Computed values

* ScB$_{7}$N$_{8}$ [Cm]: r2SCAN+D3(BJ) (remark: doubtful) hole mass (harmonic mean over directions) 1.516 m_e
* ordered In$_{0.75}$Ga$_{0.25}$As$_{0.5}$Sb$_{0.5}$ [Cm], +1.2% (010) biaxial strain: r2SCAN meta-GGA longest distance from In to its first shell of neighbours 2.868 Å, strain normal to the (010) plane -0.735 %
* ordered Sc$_{0.5}$In$_{0.5}$N [R$\bar{3}$m], (0001) biaxial strain, ε$_{∥}$ = +2%, ε$_{⊥}$ = 0: GGA-PBEsol (remark: without LO-TO splitting) top optical phonon 549 cm-1
* Zr$_{2}$PbBaO$_{6}$ [Pmm2]: GGA-PBEsol mean electron mass 0.67 m_e
* SnSi$_{2}$Ge$_{3}$ [Cc]: GGA-PBE volume 24 Å³/atom
* Co4SnP10 [R3m]: GGA-PBE volume 16 Å³/atom
* Co2HfSi2 [I4/mmm], +1.6% biaxial strain in the (001) plane, other dimensions held: GGA-PBE density of states within about 0.2 eV of the Fermi level 0.599 states/eV per atom, energy relative to the unstrained cell 8.911 meV/atom, mean in-plane stress, positive in tension 6.314 GPa
* AsZrN$_{2}$Cl [I$\bar{4}$m2]: GGA-PBEsol (remark: doubtful) lattice constant c 11.72 Å
* Al$_{2}$CS [P3m1], -2.4% (11$\bar{2}$0) biaxial strain: SCAN (remark: doubtful) hole mass (harmonic mean over directions) 0.548 m_e
* EuGe2-type CaSi$_{2}$: DFT-LDA (remark: without LO-TO splitting) top optical phonon 440 cm-1; vs experiment: CaSi2 (layered Zintl phase, R-3m): highest zone-centre phonon 415 cm⁻¹ (powder, Raman spectroscopy)
* CdSc$_{6}$B$_{2}$Sb [P4/mmm]: GGA-PBEsol volume 20 Å³/atom
* GeSb$_{2}$SeTe$_{3}$, isolated sheet: GGA-PBEsol (remark: doubtful) electron affinity 5.0 eV
* HfSiC$_{2}$ [R3m], -1.5% (0001) biaxial strain: GGA-PBEsol volume 13 Å³/atom
* zinc-blende SiGe [F-43m]: r2SCAN meta-GGA volume 21 Å³/atom
* Ga$_{2}$AlN$_{3}$ [Cc], -1.5% [100] uniaxial strain: GGA-PBEsol longest distance from Ga to its first shell of neighbours 1.952 Å, mean transverse strain 0.387 %
* Sc2PdIn [F-43m]: r2SCAN meta-GGA volume 19 Å³/atom
* ScYO$_{3}$ [P2/m], +1% (001) biaxial strain: GGA-PBE hole mass (harmonic mean over directions) 0.910 m_e, energy relative to the unstrained cell 0.884 meV/atom, mean in-plane stress, positive in tension 1.274 GPa
* SnSrS$_{3}$ [R3m]: rev-vdW-DF2 lowest optical phonon at the zone centre (negative if imaginary) 54.65 cm⁻¹
* Mg$_{2}$HgSeTe$_{2}$ [P3m1], -1.2% (0001) biaxial strain: GGA-PBEsol lowest optical phonon at the zone centre (negative if imaginary) 23.55 cm⁻¹
* NiMn$_{3}$Li$_{4}$O$_{8}$ [R$\bar{3}$m]: DFT-LDA (remark: not the ground state) volume 8 Å³/atom
* CoRb$_{3}$O$_{3}$ [P2$_{1}$/c]: PBE+U volume 21 Å³/atom
* HfSiTe, isolated sheet: DFT-LDA work function 4.9 eV
* ordered Ta$_{0.25}$Nb$_{0.75}$W [Cmmm], strained +6.75% in shear between [001] and [010]: rSCAN density of states within about 0.2 eV of the Fermi level 0.677 states/eV per atom
* SiO$_{2}$ [I$\bar{4}$m2], -0.75% (100) biaxial strain: Vashishta (force field) volume 20 Å³/atom; vs experiment: unstrained SiO2 (P3221): volume 12.56 Å³/atom (diffraction)
* Ge$_{2}$BiSb$_{3}$Te$_{8}$ [C222]: GGA-PBE lattice constant a 8.684 Å, lattice constant b 12.22 Å, lattice constant c 8.652 Å, density 6.296 g/cm³, mean distance to the nearest neighbour 3.020 Å
* TiBr$_{3}$, isolated sheet, uniaxial strain ε$_{xx}$ = +1.5%, x ∥ shortest lattice vector: r2SCAN meta-GGA ionization energy 5.2 eV
* cassiterite (SnO$_{2}$), ε = +3% along [001], all other strain components zero: rigid-ion Morse (force field) (remark: without LO-TO splitting) top optical phonon 829 cm-1; vs experiment: unstrained SnO2 (rutile, P42/mnm): highest zone-centre phonon 779.5 cm⁻¹ (powder, 80 K, Raman spectroscopy)
* HgBr [I4/mmm]: r2SCAN+D3(BJ) mean electron mass 0.35 m_e
* cubic perovskite MoBaO$_{3}$ [Pm$\bar{3}$m]: SevenNet-0 (machine-learned potential) longitudinal speed of sound in a polycrystal 5.101 km/s, transverse speed of sound in a polycrystal 1.950 km/s, elastic Debye temperature 271.1 K
* SnPbZrNbO6 [Imm2], -1.5% uniaxial strain along [100]: r2SCAN meta-GGA longest distance from Sn to its first shell of neighbours 2.378 Å, mean transverse strain 0.658 %
* NaGaTe2, sheet: PBE+SOC (remark: doubtful) density of states within about 0.2 eV of the Fermi level 0.315 states/eV per atom
* ordered CaMg$_{0.5}$Zn$_{1.5}$O$_{3}$ [R3], -2% (0001) biaxial strain: SevenNet-0 (machine-learned potential) energy relative to the unstrained cell 4.807 meV/atom, mean in-plane stress, positive in tension -2.822 GPa